Simulation summary

At the LDA level, YV2Ru3 [P4/mmm] (at 6 GPa) shows a calculated bandgap of 0.00 eV. According to rMS-RPBEl, BaMgSi [P63/mmc] (remark: doubtful: the gap is so narrow that the bands may be crossed or inverted) has a calculated bandgap of 0.13 eV. At the HSE06@PBE level, ordered Mg0.5Zn0.5Se [P3m1] shows a calculated bandgap of 2.64 eV. According to r²SCAN, BaHfPb2O6 [F-43m] has a calculated bandgap of 2.87 eV. According to GW (G₀W₀@PBE), Ga2AlAs3 [I-4m2] (+2.4% biaxial strain in the (001) plane, other dimensions held) has a calculated bandgap of 1.23 eV. At the HSE level, CoAg2Cu2 [I4/mmm] (+2% biaxial strain in the (001) plane) shows a calculated bandgap of 0.00 eV. At the WC level, YScAu2Si2 [P3m1] (at 4 GPa) shows a calculated bandgap of 0.00 eV. According to WC, YRu2AsP [I4mm] has a calculated bandgap of 0.00 eV. At the HISS level, V8CrMo [C2/m] (on the lattice of TaV8Mo) shows a calculated bandgap of 0.00 eV. At the HSE level, Mn2Co3PtNi2 [Pmm2] (remark: doubtful: it relaxed to a cell whose proportions differ from the given one's by over 8%) shows a calculated bandgap of 0.00 eV. At the HSE level, HgCd4SSe4 [R3m] (on the lattice of HgZn4SSe4) shows a calculated bandgap of 1.32 eV. According to GGA-PBEsol, TiAgAl3 [P3m1] (at 15 GPa) has a calculated bandgap of 0.00 eV. According to r2SCAN+D3(BJ)-ATM, C8H12O4 [P-1] (at 2 GPa) has a calculated bandgap of 3.59 eV. At the HSE level, ordered Ge0.5Si3.5C [Imm2] (at 6 GPa) shows a calculated bandgap of 0.00 eV. According to r²SCAN, TlS [I4/mcm] (on the lattice of TlSe) has a calculated bandgap of 1.22 eV. Measurements on unstrained TlS (I4/mcm) find a band gap of 0.9 eV. According to HSE, SnReS4 [P3m1] has a calculated bandgap of 0.00 eV. According to HSEsol, Ni2Fe2Co2Pd [Pm] (Pm order with 42% unlike pairs) has a calculated bandgap of 0.00 eV. According to HSE, Mo2PtS6 [P-3m1] (on the lattice of Zr2PtS6) has a calculated bandgap of 0.00 eV. According to HSE, Nb7Mo [P4/mmm] (-0.75% biaxial strain in the (110) plane) has a calculated bandgap of 0.00 eV. According to r²SCAN, UPt4Sn [F-43m] has a calculated bandgap of 0.00 eV. At the HSE06+D3(BJ) level, C17H10N5O8Se4 [P-1] (remark: doubtful: the cell isn't fully relaxed) shows a calculated bandgap of 1.26 eV. At the r²SCAN level, HfTiMo2Si4 [Pmm2] (at 3 GPa) shows a calculated bandgap of 0.00 eV. At the HISS level, NpSn3 [P4/mmm] shows a calculated bandgap of 0.00 eV. When NpSn3 (Pm-3m) is measured, the band gap is 0 eV (a metal, no gap). At the r²SCAN level, SrCaPt6In4 [P6/mmm] shows a calculated bandgap of 0.00 eV. At the HSE level, Hf2Zr2Pt3Au [P1] shows a calculated bandgap of 0.00 eV. At the rVV10 level, C18H14N2S4 [P21/c] (+1% biaxial strain in the (100) plane) shows a calculated bandgap of 2.14 eV. According to r²SCAN, HfZr2PdNi3As4 [Pm] has a calculated bandgap of 0.00 eV. At the LAK level, ordered MnSe0.5Te0.5 [Pmmn] (remark: not the ground state) shows a calculated bandgap of 0.00 eV. Measurements on MnSe0.5Te0.5 (alloy, P63mc) find a band gap of 2.7 eV (film, UV-visible optical transmission). At the HSE level, Ni9ZnSn2 [P4/mmm] shows a calculated bandgap of 0.00 eV. According to HSE12, Y2PbSi [Amm2] (on the lattice of Y2SiGe) has a calculated bandgap of 0.00 eV. At the HSE level, ZnGe2O5 [C2/c] shows a calculated bandgap of 3.87 eV. According to GGA-PBEsol, TaCu5Au4 [C2/m] has a calculated bandgap of 0.00 eV.